At the evGW@r²SCAN level, Sr2MgPbTe4 (space group P2/m) shows a calculated minimum direct energy gap of 3.072 eV. According to HSE06 hybrid DFT, LiScRhAs (space group F-43m) (with the lattice vectors of LiScRhSb) has a calculated minimum direct energy gap of 0.206 eV. According to r²SCAN+D3(BJ), Ga2S2BrI (space group Pmm2) has a calculated minimum direct energy gap of 1.264 eV. At the mBEEF level, SrSiF6 (space group R-3) shows a calculated minimum direct energy gap of 7.562 eV. At the r2SCAN meta-GGA level, In4AsP3 (space group Cm) (on the lattice of In4SbP3) shows a calculated minimum direct energy gap of 0.480 eV. According to revM11, K3LiO2 (space group Ibam) has a calculated minimum direct energy gap of 7.679 eV. According to r2SCAN meta-GGA, ZrSnO4 (space group I-4m2) ((001) plane strained biaxially by +2.4%) has a calculated minimum direct energy gap of 4.023 eV. At the HSE06 hybrid DFT level, MgAl2Te4 (space group P4/nbm) shows a calculated minimum direct energy gap of 0.620 eV. According to DFT (PBEsol), KAsF4 (space group C2) ((001) biaxial strain, ε∥ = +1.5%, ε⊥ = 0) has a calculated minimum direct energy gap of 4.835 eV. At the vdW-DF2 level, CaMg2CdO4 (space group Cmmm) (-3% biaxial strain in the (001) plane) shows a calculated minimum direct energy gap of 2.746 eV. At the DD-r²SCANH level, In4Se3S (space group Cm) shows a calculated minimum direct energy gap of 1.626 eV. In the lab, unstrained CuAlSe2 (I-42d) shows a band gap of 2.67 eV (295 K). According to HSE06 hybrid DFT, chalcopyrite copper aluminium diselenide (uniaxial [110] strain of +1.5%) has a calculated minimum direct energy gap of 2.244 eV, an E_strained − E_unstrained of 1.200 meV atom⁻¹ and a longitudinal stress in uniaxial tension (+) or compression (−) of 1.159 GPa. According to HSE06 hybrid DFT, SnC (tin monocarbide) (space group P42/mnm) (uniaxial [001] strain of -0.5%) (remark: doubtful: the pseudopotential, basis or grid may have caused an error) has a calculated minimum direct energy gap of 2.621 eV. Measurements on BaSiN2 (Cmce) find a band gap of 4.1 eV (powder, diffuse reflectance). According to GW (G0W0@r²SCAN), BaSiN2 (space group I-42d) has a calculated minimum direct energy gap of 3.718 eV. At the HSE06 hybrid DFT level, ScAl2N3 (space group I-4m2) (uniaxial [100] strain of -1.5%) shows a calculated minimum direct energy gap of 3.562 eV. At the LC-ωPBE level, B3N2P (space group C222) (at p = 6 GPa) shows a calculated minimum direct energy gap of 7.474 eV. At the r²SCAN+D4 level, RaInO6I (space group P312) (on the lattice of RaAlO6I) shows a calculated minimum direct energy gap of 3.559 eV. At the vdW-DF3-opt2 level, ScInW2N6 (space group Pm) (-1% biaxial strain in the (100) plane) shows a calculated minimum direct energy gap of 1.363 eV. At the HSE06 hybrid DFT level, KMg4SbBi2 (space group P4/mmm) shows a calculated minimum direct energy gap of 1.229 eV. At the HSE12 level, Sn2CdS2Se (space group P3m1) (on the lattice of Pb2CdS2Se) shows a calculated minimum direct energy gap of 0.918 eV. At the PBE0 level, NaTe (space group P63/mmc) (on the lattice of NaSe) shows a calculated minimum direct energy gap of 1.569 eV. According to DFT (PBEsol), Ga3B2As5 (space group R3m) has a calculated minimum direct energy gap of 0.191 eV. At the DFT (PBEsol) level, TiSiC2 (space group P-4m2) (+2% axial strain along [001] at fixed cross-section) shows a calculated minimum direct energy gap of 0.154 eV. According to TASK, BaGeP2 (space group I-42d) has a calculated minimum direct energy gap of 1.531 eV. At the DD-RSH-CAM level, pyrite-type SiN2 (uniaxial [110] strain of +1%) shows a calculated minimum direct energy gap of 8.145 eV. According to HSE06 hybrid DFT, Cs2Hg3Zr2S8 (space group P-1) has a calculated minimum direct energy gap of 3.101 eV. According to HSE06 hybrid DFT, Mg2Cd3S3Te2 (space group R3m) (uniaxial [11-20] strain of +1.6%) has a calculated minimum direct energy gap of 0.997 eV, an E_strained − E_unstrained of 1.065 meV atom⁻¹ and a longitudinal stress in uniaxial tension (+) or compression (−) of 0.752 GPa. According to DFT (PBEsol), Al5As3Sb2 (space group Imm2) (on the lattice of Ga5As3Sb2) has a calculated minimum direct energy gap of 0.629 eV. Experimentally, unstrained GeO2 (rutile, P42/mnm) has a band gap of 4.6 eV. According to GW (G0W0@r²SCAN), β-cristobalite-type GeO2 (space group I-42d) (+3% biaxial strain in the (001) plane) has a calculated minimum direct energy gap of 7.110 eV. Experiment gives unstrained Sb2O3 (orthorhombic, Pccn) an optical gap of 3.3 eV. According to evGW0@r²SCAN, Sb2O3 (diantimony trioxide) (space group P21/c) ((010) biaxial strain, ε∥ = -3.6%, ε⊥ = 0) has a calculated minimum direct energy gap of 3.430 eV. According to HSE06 hybrid DFT, RbBaHgBi (space group F-43m) has a calculated minimum direct energy gap of 1.403 eV. According to DFT (PBEsol), LaCuS2 (space group R-3m) has a calculated minimum direct energy gap of 2.368 eV.